r2SCAN+rVV10 predicts that K<sub>2</sub>LiTmCl<sub>6</sub> [P2<sub>1</sub>/c, no. 14] has an effective mass of electrons at an angle of 16° to the normal of the ab plane of 4.4 m₀, an electron effective mass along the b axis of 4.5 m₀ and an electron effective mass m<sub>e</sub>* at 16° from a of 11 m₀. r²SCAN predicts that BaMg2Al [Cmcm] has a zz component of the Ba electric-field-gradient tensor in its principal axis system of 10.3 ×10²¹ V/m², an EFG asymmetry parameter η at the Ba site of 0.56, a magnitude of e²qQ/h at the Ba site of 58.9 MHz, a max. NQR freq. (Ba) of 30.9 MHz, a zz component of the Mg electric-field-gradient tensor in its principal axis system of 1.08 ×10²¹ V/m² and an EFG asymmetry parameter η at the Mg site of 0.10. r²SCAN predicts that V<sub>2</sub>CrMn<sub>3</sub> [P4/mmm, no. 123] has a zz component of the V electric-field-gradient tensor in its principal axis system of 0.69 ×10²¹ V/m², an EFG asymmetry parameter η at the V site of 0.00, a magnitude of e²qQ/h at the V site of 0.867 MHz, a max. NQR freq. (V) of 0.186 MHz, a zz component of the Cr electric-field-gradient tensor in its principal axis system of -1.83 ×10²¹ V/m² and an EFG asymmetry parameter η at the Cr site of 0.00. r2SCAN+rVV10 gives LaYAg<sub>2</sub>Sb<sub>4</sub> [P4mm, no. 99] a bare conduction-electron plasma energy E<sub>p</sub> of 4.35 eV, a lowest principal unscreened plasma frequency of 1.41 eV, a lowest plasmon energy of 14.06 eV, a solar absorptance α<sub>s</sub> (opaque) of 47 %, a daylight transmittance of a 10 nm film of 28 % and a width of the energy range where the principal components of Re ε differ in sign of 0.62 eV. r²SCAN gives the Mössbauer hyperfine parameters of 99Ru in SmRu<sub>2</sub> [Fd-3m, no. 227] a Ru Mössbauer isomer shift with respect to ruthenium metal of 0.14 mm/s, a quadrupolar coupling constant at the Ru nucleus of -0.23 mm/s, a zz component of the Ru electric-field-gradient tensor in its principal axis system of -2.92 ×10²¹ V/m² and an EFG asymmetry parameter η at the Ru site of 0.00. r2SCAN+rVV10 gives (NO<sub>2</sub>)ClO<sub>4</sub> [C2/c, no. 15] a magnitude of e²qQ/h at the Cl site of 1.56 MHz and a max. NQR freq. (Cl) of 0.807 MHz. r²SCAN predicts that Fe<sub>3</sub>Pt [Cmcm, no. 63] has an atomic volume of 13.0 Å³ per atom. Experiment gives Fe3Pt (Pm-3m) a volume of 14.49 Å³/atom (diffraction). r2SCAN+U predicts that Cs<sub>3</sub>Mn<sub>2</sub>Cl<sub>2</sub>F<sub>5</sub> [I4/mmm, no. 139] has a magnitude of e²qQ/h at the Cl site of 14.6 MHz and a max. NQR freq. (Cl) of 7.30 MHz. r²SCAN predicts that TaFePt<sub>2</sub> [P4/mmm, no. 123] has an average net Bader charge per Ta atom of 1.55 e, an average net Bader charge per Fe atom of 0.38 e and an average net Bader charge per Pt atom of -0.96 e. r²SCAN gives Sr<sub>3</sub>Ag<sub>4</sub>Au<sub>2</sub> [C2/m, no. 12] a mean Bader atomic volume of strontium of 19.9 Å³, a mean Bader atomic volume of silver of 27.6 Å³ and a mean Bader atomic volume of gold of 32.2 Å³. r²SCAN predicts that Sc2FeGa8 [P4/mmm] has a mean Bader atomic volume of scandium of 11.2 Å³, a mean Bader atomic volume of iron of 13.2 Å³ and a mean Bader atomic volume of gallium of 18.1 Å³. r²SCAN predicts that TiTaMo4 [Cmmm] has a CIELAB lightness of 80, an a* of 1, a b* (CIELAB color) of -2 and a CIELAB chroma C* of 2. r²SCAN gives KSi [I4<sub>1</sub>/acd, no. 142] an energy separation between the two highest valence bands of 0.12 eV. r²SCAN predicts that La<sub>2</sub>IrAl<sub>8</sub> [P4/mmm, no. 123] has a La 5d PDOS per atom integrated over occupied states of 2.9, an occupied La 5d band centre relative to E<sub>F</sub> of -2.41 eV, a La 4f PDOS per atom integrated over occupied states of 0.1, an occupied La 4f band centre relative to E<sub>F</sub> of -1.55 eV, an Ir 5d PDOS per atom integrated over occupied states of 8.2 and an occupied Ir 5d band centre relative to E<sub>F</sub> of -3.50 eV. r2SCAN+U predicts that Ca<sub>3</sub>Cu<sub>2</sub>O<sub>4</sub>F<sub>2</sub> [I4/mmm, no. 139] has a magnetic moment of 0.00 μB per atom. r²SCAN predicts that Sc<sub>4</sub>Bi<sub>2</sub>O [I4/mmm, no. 139] has a Sc 3d PDOS per atom integrated over occupied states of 1.9, an occupied Sc 3d band centre relative to E<sub>F</sub> of -2.09 eV, a Bi 6s PDOS per atom integrated over occupied states of 1.6, an occupied Bi 6s band centre relative to E<sub>F</sub> of -11.87 eV, a Bi 6p PDOS per atom integrated over occupied states of 4.0 and an occupied Bi 6p band centre relative to E<sub>F</sub> of -3.44 eV.